DFT results

Within r²SCAN+rVV10, 1T-NiTe2 is found to have an E_form of -0.24 eV/atom. Experimentally, it has a formation enthalpy of -21 kcal/mol (298 K). sodium cadmium telluride (Na2CdTe2) (P-4m2) was studied in HSEsol, where its volume per atom equals 34.2 Å3/atom. silver tantalum oxide (Ag2Ta4O11) (R32) was studied in r²SCAN, where its volume per atom equals 12.3 Å3/atom. Within r²SCAN, lithium magnesium aluminum hydride (LiMgAlH6) (P2) is found to have a net spin moment of 0.00 μB/atom. Within r²SCAN, Sc2CS (P63/mmc) is found to have a computed E_g of 0.00 eV. Within r²SCAN+rVV10, double perovskite DyLiCs2Cl6 is found to have a volume per atom of 27.9 Å3/atom. AlEu2H6Cl (P-3m1) was studied in r²SCAN, where its E_form equals -0.70 eV/atom. Within r²SCAN, HoPd2Cu2In intermetallic (Imm2) (ISPIN = 1) is found to have an E_form of -0.57 eV/atom. Within r²SCAN, scheelite-type OsKO4 is found to have an E_form of -1.40 eV/atom. Within r²SCAN, ThEuB4C4 (P4/m) is found to have a shear modulus of elasticity of 125 GPa and an elastic modulus of 304 GPa. Within r²SCAN, cesium terbium sulfide (Cs3TbS3) (C2/m) (remark: 4f moments left out) is found to have a net spin moment of 0.00 μB/atom. SrCaTc2O6 (Pmn21) was studied in r²SCAN, where its maximum local magnetic moment equals 1.51 μB, its μ_0M equals 0.00 T and its ferromagnetic stabilization energy relative to the lowest competing magnetic order equals -284 meV per magnetic atom. Within r²SCAN, EuN3F (Cmcm) is found to have a density of 4.36 g/cm^3, a decomposition energy ΔE_d (compound minus competing phases) of 174 meV per atom and a cohesive energy (E_coh) of 4.79 eV/atom. Within r²SCAN, Tl2MgO4 (P4122) is found to have a computed E_g of 0.29 eV. Within r²SCAN+U, vanadium technetium fluoride (V3Tc2F15) (Cc) is found to have a volume per atom of 13.1 Å3/atom. Within r²SCAN+U, beta-V2Zn2O7 is found to have a volume per atom of 12.1 Å3/atom. Experimentally, it has a volume of 12.71 Å³/atom (diffraction). Within HSE06, calcium lutetium silver sulfide (CaLu2Ag2S5) (C2/m) is found to have a bulk modulus calculated with the HSE06 hybrid functional of 62 GPa, a shear modulus (HSE06) of 30 GPa and a Young's modulus calculated with HSE06 of 79 GPa. TiSBr (F-43m) was studied in rev-vdW-DF2, where its E_form equals -1.40 eV/atom. Within PBE, molybdenum rhenium carbide (Mo2Re2C3) (P63/mmc) is found to have a shear modulus of elasticity of 247 GPa and an elastic modulus of 606 GPa. Within r²SCAN, magnesium iron chromium oxide (MgFe2CrO6) (Pna21) is found to have a volume per atom of 10.2 Å3/atom. La2Ni2Zn intermetallic (Immm) was studied in r²SCAN, where its E_form equals -0.32 eV/atom. Within HSE06, cubic perovskite MgRbF3 (Pm-3m) is found to have a computed E_g of 9.60 eV. strontium iron tin oxide (Sr4Fe3SnO12) (Im-3) was studied in PBE, where its maximum local magnetic moment equals 2.91 μB, its μ_0M equals 0.57 T, its Fermi-level spin polarization magnitude equals 100 % and its ferromagnetic stabilization energy relative to the lowest competing magnetic order equals 46.3 meV per magnetic atom. TlBa2CuO5 (P4/mmm) was studied in r²SCAN, where its E_form equals -1.70 eV/atom.